DFT results

MgZn<sub>6</sub>O<sub>7</sub> in C2/m by PBE0@PBE → calculated smallest direct gap 3.773 eV
In5P4As in I-4, at 6 GPa by r2SCAN+rVV10 → calculated smallest direct gap 1.167 eV
SnGeO<sub>4</sub>, 2D sheet, uniaxial strain ε<sub>xx</sub> = +1.6%, x ∥ shortest lattice vector by HSE06 → calculated smallest direct gap 4.758 eV
ZrGeSi<sub>2</sub>O<sub>8</sub> in C2/m, ε<sub>biax</sub> = +2.4% in the (001) plane, all other strains zero by HSE06@PBE → calculated smallest direct gap 4.626 eV
AlB3N4 in P-4m2, +3% biaxial strain in the (110) plane, other dimensions held by PBE0@PBE → calculated smallest direct gap 5.511 eV
TiS<sub>2</sub> in P6<sub>3</sub>mc, using the SnS<sub>2</sub> cell parameters by r2SCAN+D3(BJ) → calculated smallest direct gap 0.609 eV
SiO<sub>2</sub> in I4<sub>1</sub>/amd by HSEsol → calculated smallest direct gap 8.889 eV; vs measured: SiO2 (P42/mnm): optical gap 8.75 eV (single crystal, 290 K, optical absorption threshold)
Ga<sub>2</sub>NBr in P-6m2 by HSE06 → calculated smallest direct gap 1.382 eV
GeSi<sub>2</sub>N<sub>4</sub> in P2<sub>1</sub>/m, (010)-plane biaxial strain: -0.5% by revPBE → calculated smallest direct gap 4.020 eV
MgZnSn<sub>2</sub>O<sub>6</sub> in R3 by GW (G₀W₀@PBEsol) → calculated smallest direct gap 4.183 eV
epsilon-FeSi in P213, -1% biaxial strain in the (111) plane by LDA (remark: doubtful: the gap is so narrow that the bands may be crossed or inverted) → calculated smallest direct gap 0.125 eV; vs measured: unstrained FeSi (cubic FeSi (B20), P213): smallest direct gap 0.07 eV (single crystal, 7 K, spectroscopic ellipsometry)
Ge2Si in C2/m, at 8 GPa by PBE → calculated smallest direct gap 1.000 eV